TiNbNi$_{4}$Al$_{2}$ in P4/mmm, tetragonal / AM05 / volume per atom: 12.7 Å3/atom
Mo4S7Se in R3m / SevenNet-l3i5 (machine-learned potential) / ΔH$_{f}$: -0.64 eV/atom
SrReH$_{9}$ in P6$_{3}$/mmc, hexagonal / PET-OMat-S+D3(BJ) (machine-learned potential) / elastic stiffness c44: 22.66 GPa
MgZnO2 in C2 / DFT-PBEsol / minimum nearest-neighbour distance for Zn: 1.978 Å
GeSb$_{2}$S$_{4}$ in I$\bar{4}$m2, tetragonal / DFT (LDA) / ΔH$_{f}$: -0.23 eV/atom
NiPdSi2 in P21 / DFT-PBE / DOS at E$_{F}$: 0.254 states/eV per atom
perovskite KZnF3 in Pm-3m / MS2 / volume per atom: 13.4 Å3/atom; vs lab value: volume 13.29 Å³/atom (diffraction)
ZrS$_{2}$ in P$\bar{3}$m1, trigonal / optB88-vdW (remark: without LO-TO splitting) / highest Γ-point phonon frequency: 319 cm⁻¹; vs lab value: highest zone-centre phonon 335 cm⁻¹ (Raman at room temperature)
NiMo2 in I4/mmm / DFT-PBEsol / lowest optical-branch frequency at the BZ center (negative for an imaginary mode): 137.3 cm⁻¹
LuF$_{3}$ in P$\bar{3}$m1, trigonal, at 12 GPa / DFT-PBEsol / static k value: 8.8; vs lab value: LuF3 (Pnma) at ambient pressure: static permittivity 9.629 (along b, 295 K, polarized infrared reflectance)
Rb$_{2}$CaV$_{4}$O$_{12}$ in I$\bar{4}$, tetragonal / DFT (r2SCAN) / net magnetic moment μ: 0.00 μB/atom
LaNi$_{2}$GaSi in I4mm, tetragonal / PET-OMat-S (machine-learned potential) (remark: without LO-TO splitting) / highest Γ-point phonon frequency: 336 cm⁻¹
HfTiO4 in P-4m2 / PET-MAD-S 1.6 (machine-learned potential) / volume per atom: 10.5 Å3/atom
ScGaAl$_{2}$N$_{4}$ in Pm, monoclinic, +2.25% uniaxial strain along [010] / DFT-PBEsol / volume per atom: 11.7 Å3/atom
Mg$_{2}$TiGeO$_{6}$ in R3, rhombohedral, +2.4% biaxial strain in the (0001) plane / RPBE / harmonic average of the effective mass of holes over crystal directions: 1.222 m_0 / total energy per atom referenced to zero strain: 13.53 meV atom⁻¹ / avg. in-plane stress (+ = tension): 8.288 GPa
TaFe$_{3}$ in Fm$\bar{3}$m, cubic / DFT-PBE / elastic-constant Debye temperature T$_{D}$: 388.2 K